crystal, space group, case, functional, remark, result, observed
antifluorite beryllium carbide, -, under uniaxial strain of -2.25% in the [111] direction, PBEsol, -, volume 7 Å³ per atom, unstrained Be2C (Fm-3m): volume = 6.77 Å³/atom (diffraction)
CoSn, "Pm-3m, no. 221", -, PBEsol, -, density of states within about 0.2 eV of the Fermi level 1.004 states/eV per atom; mean Fermi velocity 2.379 10⁵ m/s; spin polarisation near the Fermi level -61.46 %; shear modulus (Hill average) 17.60 GPa; Young's modulus (Hill average) 50.64 GPa; elastic constant C11 151.8 GPa, -
Ag3CuBr4, "R-3m, no. 166", -, r²SCAN, doubtful, hole mass (harmonic mean over directions) 1.392 m_e, -
Li2Pt, "P6/mmm, no. 191", -, PET-OMat-S (machine-learned potential), -, volume 14 Å³ per atom, volume = 13.52 Å³/atom (diffraction)
CoVS2Br2, -, sheet, LDA, -, largest spin moment on one atom 1.524 μB, -
Sc3AlO6, "Cm, no. 8", under uniaxial strain of -1.6% in the [010] direction, PBE, -, mean electron mass 1.59 electron masses, -
Ba2ZrSnO6, "Fm-3m, no. 225", -, rSCAN, -, energy of formation -3.1 eV per atom, -
CaMgF4, "Cmc21, no. 36", P = 4 GPa, PBE, -, lattice constant a 3.819 Å; lattice constant b 14.35 Å; lattice constant c 5.363 Å; density 3.172 g/cm³; mean distance to the nearest neighbour 2.011 Å; shortest distance from Mg to its first shell of neighbours 1.921 Å, -
NaInS2, "R-3m, no. 166", (0001) in-plane biaxial strain of +2.4%, PET-OMat-S+D3(BJ) (machine-learned potential), -, volume 21 Å³ per atom, unstrained NaInS2 (R-3m): volume = 20.76 Å³/atom (diffraction)
RbN2, "I4/mmm, no. 139", (100) in-plane biaxial strain of -1.5%, r²SCAN, -, "density of states within about 0.2 eV of the Fermi level 0.633 states/eV per atom; mean Fermi velocity 3.436 10⁵ m/s; energy relative to the unstrained cell 1.538 meV/atom; mean in-plane stress, positive in tension -0.741 GPa", -
silver, "Fm-3m, no. 225", -, GFN1-xTB (tight binding), -, bulk modulus 112 GPa, bulk modulus = 100 GPa (approximate value)
Au2In, "Amm2, no. 38", (001) in-plane biaxial strain of -1.5%, PBE, -, "density of states within about 0.2 eV of the Fermi level 0.264 states/eV per atom; mean in-plane stress, positive in tension -1.459 GPa", -
ZrSi3C2Ge2, P3m1, -, r2SCAN+rVV10, -, density of states within about 0.2 eV of the Fermi level 0.255 states/eV per atom, -
BeSnCTe, "I212121, no. 24", -, MACE-MPA-0 (machine-learned potential), -, bulk modulus 62 GPa, -
lanthanum lutetium oxide, "P3m1, no. 156", under uniaxial strain of -1.6% in the [0001] direction, HSE06@PBE, -, theoretical smallest direct gap 6.146 eV, "LaLuO3 (Pnma): optical gap = 5.6 eV (at an unstated temperature, on a single crystal)"
FeCoPt2B2, "Fmm2, no. 42", -, PBEsol, -, volume 11 Å³ per atom, -
Y6ScGaN8, C2/m, -, PET-OMat-S+D3(BJ) (machine-learned potential), -, volume 13 Å³ per atom, -
MgZnSe2, R-3m, -, PBE, -, density 5.100 g/cm³; mean distance to the nearest neighbour 2.707 Å; lattice constant a 3.850 Å; lattice constant c 18.84 Å; shortest distance from Zn to another atom 2.693 Å, -
ordered Al0.75In0.25N, "Pm-3m, no. 221", -, PET-MAD-S 1.6 (machine-learned potential), -, volume 10 Å³ per atom, -
HfTiCN, "P4/mmm, no. 123", -, PBEsol, -, elastic constant C13 107.2 GPa; elastic constant C33 569.1 GPa; elastic constant C44 173.6 GPa; Drude plasma energy (mean over directions) 5.953 eV; Drude plasma energy (in the basal plane) 5.883 eV; Drude plasma energy (along c) 6.091 eV, -
calcium metaplumbate, "I4/mcm, no. 140", -, PBEsol, without LO-TO splitting, top optical phonon 657 cm⁻¹, -
TiSnSe4, "Imma, no. 74", -, r²SCAN, doubtful: it includes the strain energy of another functional's geometry, energy of formation -0.8 eV per atom, -
Ti2Si3C5, "P3m1, no. 156", P = 2 GPa, r²SCAN, -, theoretical band gap 1.4 eV, -
LaZrNO2, "Pmma, no. 51", -, PBEsol, -, mean electron mass 0.51 electron masses, -